{"compound": "intermetallic Y₅Ga₂Bi₂", "space_group": "Cmce", "method": "r2SCAN meta-GGA", "energy of formation [eV per atom]": -0.90}
{"compound": "PrGeBi", "space_group": "Cmcm", "system": "(1 3 1) surface plane", "method": "r²SCAN+rVV10", "work function [eV]": 3.88}
{"compound": "cesium indium arsenide Cs₃InAs₂", "space_group": "Ibam", "method": "r²SCAN+rVV10", "shear modulus [GPa]": 9, "Young's modulus [GPa]": 22}
{"compound": "FeB-type TiSi", "system": "single vanadium impurity atom", "method": "r2SCAN meta-GGA", "heat of solution of V [eV]": -0.70, "heat of solution of V at saturation [eV]": 0.50, "change of volume by one atom of V [Å³]": -3.6}
{"compound": "molybdenum cobalt boride Mo₂CoB₂", "space_group": "Immm", "system": "(1 1 2) surface plane", "method": "the study of adsorption in BEEF-vdW (on RPBE's structures)", "spread of the adsorption energy of CO over BEEF-vdW's ensemble [eV]": 0.16}
{"compound": "indium hafnium iodide In₂HfI₆", "space_group": "R3̄", "method": "r²SCAN+rVV10", "shear modulus [GPa]": 5, "Young's modulus [GPa]": 13}
{"compound": "barium vanadium oxide BaV₄O₁₀", "space_group": "P1̄", "system": "neutral vacancy on the vanadium sublattice (v(V))", "method": "r²SCAN+U", "change of the net moment by a vacancy [μB]": -5}
{"compound": "Ti2InN", "space_group": "P63/mmc", "system": "(10-10) surface", "method": "RPBE", "adsorption energy of N by RPBE [eV]": -0.94}
{"compound": "aluminum rhodium titanium nitride Al₇RhTi₈N₁₆", "space_group": "P1̄", "method": "r2SCAN meta-GGA", "bulk modulus [GPa]": 271}
{"compound": "intermetallic Mg₃Pt", "space_group": "P6₃/mmc", "experimental value": "Mg3Pt (P63cm): formation enthalpy = -215.6 kJ/mol (powder, 298 K, solution calorimetry)", "method": "r2SCAN meta-GGA", "energy of formation [eV per atom]": -0.60}
{"compound": "tungsten molybdenum fluoride WMo₇F₄₈", "space_group": "Immm", "method": "HSE06+D3", "calculated band gap [eV]": 6.13}
{"compound": "palladium gallium telluride Pd₈Ga₂Te", "space_group": "P4/mmm", "system": "(1 1 2) surface plane", "method": "r2SCAN meta-GGA", "surface energy [J/m²]": 1.27}
{"compound": "intermetallic Nb₂Fe₃Ir", "space_group": "P6₃/mmc", "system": "no spin", "method": "r2SCAN meta-GGA", "energy of formation [eV per atom]": 0.02}
{"compound": "AlSb₁₅Br₄₈", "space_group": "Cm", "system": "(2 1 0) surface plane", "method": "r²SCAN+rVV10", "surface energy [J/m²]": 0.17}
{"compound": "indium tin arsenide InSn₂As", "space_group": "I4̄2d", "method": "r²SCAN+rVV10", "density [g/cm³]": 5.57, "energy above competing phases [meV/atom]": 167, "cohesive energy [eV/atom]": 3.17, "states at Fermi level [per eV per atom]": 0.01}
{"compound": "intermetallic Sc₆Co₂Al", "space_group": "Immm", "system": "(1 0 1) surface plane", "method": "r2SCAN meta-GGA", "work function [eV]": 3.85}
{"compound": "intermetallic Fe₄Ni₅Zn", "space_group": "Pmmm", "system": "(0 0 1) surface plane", "method": "r2SCAN meta-GGA", "adsorption energy of whole H2S in r2SCAN [eV]": -0.95}
{"compound": "karrooite (MgTi₂O₅)", "space_group": "Cmcm", "method": "r2SCAN meta-GGA", "elongation of the equilibrium shape": 1.14, "flatness of the equilibrium shape": 1, "share of the equilibrium shape on its main form of face [%]": 51, "mean surface energy of the equilibrium shape [J/m²]": 0.894, "formation energy of a 5 nm particle [eV per atom]": -3.186, "sphericity of the equilibrium shape": 0.86}
{"compound": "magnesium cadmium carbide Mg₁₅CdC₈", "space_group": "F4̄3m", "method": "r²SCANh", "calculated band gap with spin-orbit coupling [eV]": 1.67, "density [g/cm³]": 2.96, "energy above competing phases [meV/atom]": 227}
{"compound": "Na2MgSiO4", "space_group": "Pc", "system": "(100) surface", "method": "r2SCAN meta-GGA", "surface energy [J/m²]": 1.02}
{"compound": "lithium nickel tantalum oxide Li₈NiTa₇O₂₄", "space_group": "P1", "method": "r2SCAN meta-GGA", "volume [Å³ per atom]": 9.9}
{"compound": "Ag₂CdSiS₄", "space_group": "Pmn2₁", "system": "(0 1 0) surface plane", "method": "r²SCAN+rVV10", "semilocal electron affinity [eV]": 4.15, "semilocal ionisation energy [eV]": 5.65}
{"compound": "Cu₂GeTe₃", "space_group": "Imm2", "method": "r²SCAN+rVV10", "volume [Å³ per atom]": 26.4}
{"compound": "thallium phosphide TlP₅", "space_group": "Pmc2₁", "method": "r2SCAN meta-GGA", "shear modulus [GPa]": 14, "Young's modulus [GPa]": 36}